Simulation summary

We ran WC on MnFe5Tl4 (space group P4/mmm) and found that its theoretical energy gap is 0.00 eV.
We ran DFT (r2SCAN) on In2PdAu2Ag (space group P3m1, no. 156) and found that its theoretical energy gap is 0.00 eV.
When Bi2Ba5OSe (space group P4/mmm, no. 123) is calculated with HSE03, the theoretical energy gap is 0.91 eV.
We ran DFT (r2SCAN) on Pd6TiY2 (space group P6/mmm, no. 191) (on the lattice of Y2TiCu6) and found that its theoretical energy gap is 0.00 eV.
When SiF4 (space group I-43m, no. 217) is calculated with HSE06+D3, the theoretical energy gap is 10.25 eV.
When N (space group R-3c, no. 167) is calculated with rev-vdW-DF2, the theoretical energy gap is 7.05 eV. As measured, N2 (Pa-3) has an optical gap of 8.5 eV (film, 6 K, VUV absorption).
When WTa2Hf3N6 (space group P3m1, no. 156) is calculated with DFT (PBEsol), the theoretical energy gap is 0.00 eV.
When Ga3BN3Sb (space group Cm, no. 8) (at 9 GPa) is calculated with MS2, the theoretical energy gap is 0.00 eV.
When SrRuFeP2 (space group I-4m2) is calculated with SCAN, the theoretical energy gap is 0.00 eV.
We ran TM on RhLa3S2 (space group I4/mmm, no. 139) and found that its theoretical energy gap is 0.00 eV.
When Cu2AgNi (space group P2/m, no. 10) is calculated with HSE12s, the theoretical energy gap is 0.00 eV.
We ran HSE06+D3(BJ) on ZrSe2 (space group P63mc) and found that its theoretical energy gap is 0.76 eV. As measured, ZrSe2 (1T, P-3m1) has a band gap of 1.1 eV.